First-principles data

AlY2N3 in Immm, +0.8% biaxial strain in the (010) plane; optB86b-vdW; atomic volume: 12.8 A^3/atom
Mg4SrBa3 in Im-3m; HSEsol; atomic volume: 39.5 A^3/atom
Ga2NSb in Pmc21; MACE-MPA-0 (machine-learned potential) (remark: doubtful: it relaxed to a cell whose proportions differ from the given one's by over 8%); atomic volume: 19.2 A^3/atom
Mo2WSTe3Se2 in Cm, -1.5% biaxial strain in the (001) plane; BEEF-vdW; atomic volume: 24.3 A^3/atom
Rb2SBr4I2 in C2/m; BEEF-vdW; atomic volume: 38.2 A^3/atom
Mg3CdCu2 in P4/mmm; PET-OMAD-S (machine-learned potential); atomic volume: 16.8 A^3/atom
In2CdSiO6 in R3, +0.75% biaxial strain in the (0001) plane; PET-OMAD-S (machine-learned potential); atomic volume: 11.5 A^3/atom
SnGe4C7 in P3m1; r2SCAN+SOC; atomic volume: 11.7 A^3/atom
Mg3S2Se in Cc; SevenNet-l3i5 (machine-learned potential); atomic volume: 24.3 A^3/atom
AuLaGe in P-6m2; HSE; atomic volume: 24.1 A^3/atom; vs observed: AuLaGe (P63mc): volume 23.45 Å³/atom (diffraction)
Ni3MnY2Ge4 in C222; PET-OMat-S (machine-learned potential); atomic volume: 16.3 A^3/atom
ZnSr2O2ClBr in I4mm; PBEsol+D3; atomic volume: 18.1 A^3/atom